Simulation summary

As measured, Mo (Im-3m) has a band gap of 0 eV (a metal, no gap). HSE gives Mo in Pm-3n a computed band gap of 0.00 eV.
mBEEF predicts that NiPtMoV in Pmmm, No. 47 has a N(E) within ~0.4 eV of EF of 0.818 states/eV per atom.